According to PET-OMAD-S (machine-learned potential), the Nb-Mo-Rh compound Nb3Mo2Rh (#123) (remark: without LO-TO splitting) has a top optical phonon of 252 cm⁻¹.
At the rVV10 level, ordered HfSSe0.5Te0.5 (#156) (remark: without LO-TO splitting) shows a top optical phonon of 295 cm⁻¹.
At the optB88-vdW level, the Ti-Ta-Nb-Ir compound TiTaNbIr (#216) (remark: without LO-TO splitting) shows a top optical phonon of 249 cm⁻¹.
According to DFT-r2SCAN, Fe3Rh (Pm-3m) (remark: not the ground state; without LO-TO splitting) has a top optical phonon of 290 cm⁻¹.
At the DFT-r2SCAN level, ordered SrRu2GeAs0.5P0.5 (#38) (+2% equibiaxial strain in (100)) (remark: without LO-TO splitting) shows a top optical phonon of 378 cm⁻¹.
At the DFT-PBEsol level, the lanthanum scandium lutetium oxide LaSc2LuO6 (#156) (lattice parameters set to LaY2LuO6 values) (remark: without LO-TO splitting) shows a top optical phonon of 648 cm⁻¹.
According to DFT-r2SCAN, Ga2O3 (gallium oxide) (#194) (remark: without LO-TO splitting) has a top optical phonon of 717 cm⁻¹. Experiment gives Ga2O3 (beta, monoclinic, C2/m) a highest zone-centre phonon of 767.3 cm⁻¹ (293 K, polarized micro-Raman).
According to HISS, Cd2HgS2Te (#44) (remark: without LO-TO splitting) has a top optical phonon of 283 cm⁻¹.
At the PET-OMAD-S+D3(BJ) (machine-learned potential) level, BiSbSTe2 (#8) (+2% strain applied along the [010] axis) (remark: without LO-TO splitting) shows a top optical phonon of 217 cm⁻¹.
According to DFT-r2SCAN, TlAlMo2O8 (thallium aluminum molybdate) (#164) (remark: without LO-TO splitting) has a top optical phonon of 1014 cm⁻¹.
At the DFT-PBEsol level, V4GaSn (P4/mmm) (remark: without LO-TO splitting) shows a top optical phonon of 341 cm⁻¹.
At the DFT-PBEsol level, the cesium copper carbide CsCuC2 (#131) (remark: without LO-TO splitting) shows a top optical phonon of 1953 cm⁻¹. Experiment gives it a highest zone-centre phonon of 1945 cm⁻¹ (powder, Raman).
At the DFT-PBEsol level, V3PtB4 (Pmmm) (remark: without LO-TO splitting) shows a top optical phonon of 888 cm⁻¹.
At the DFT-PBEsol level, IrSb3 (Im-3) (-0.8% biaxial strain in the (111) plane) (remark: without LO-TO splitting) shows a top optical phonon of 219 cm⁻¹.
According to DFT-HSE06, the Y-Cu-Zn compound Y2CuZn (#123) (remark: without LO-TO splitting) has a top optical phonon of 158 cm⁻¹.
At the DFT-PBEsol level, the Y-Zr-Fe-Al compound YZrFeAl3 (#160) (remark: without LO-TO splitting) shows a top optical phonon of 422 cm⁻¹.
At the N12 level, the potassium indium oxide KInO2 (#194) (+2% (11-20) biaxial strain, out-of-plane dimension fixed) (remark: without LO-TO splitting) shows a top optical phonon of 485 cm⁻¹.
At the optB88-vdW level, L11 PtPd (remark: without LO-TO splitting) shows a top optical phonon of 207 cm⁻¹.
According to MACE-MPA-0 (machine-learned potential), RbIrS2 (R-3m) (remark: without LO-TO splitting) has a top optical phonon of 338 cm⁻¹.
According to DFT-r2SCAN, CO2 (carbon dioxide) (#5) (remark: without LO-TO splitting) has a top optical phonon of 1316 cm⁻¹. Measurements on CO2 (alpha-CO2 (cubic), Pa-3) find a highest zone-centre phonon of 2344 cm⁻¹ (film, 65 K, infrared transmission spectroscopy).
At the DFT-HSE06 level, the Y-Ir compound YIr (#194) (remark: doubtful: it relaxed to a cell whose proportions differ from the given one's by over 8%; without LO-TO splitting) shows a top optical phonon of 196 cm⁻¹.
According to DFT-PBEsol, NiTa7 (P4/mmm) (remark: without LO-TO splitting) has a top optical phonon of 195 cm⁻¹.
At the r2SCAN+rVV10 level, the vanadium zirconium tin selenide VZrSnSe6 (#146) (remark: without LO-TO splitting) shows a top optical phonon of 265 cm⁻¹.
At the N12 level, the silver thallium sulfide AgTlS (#187) (remark: without LO-TO splitting) shows a top optical phonon of 206 cm⁻¹.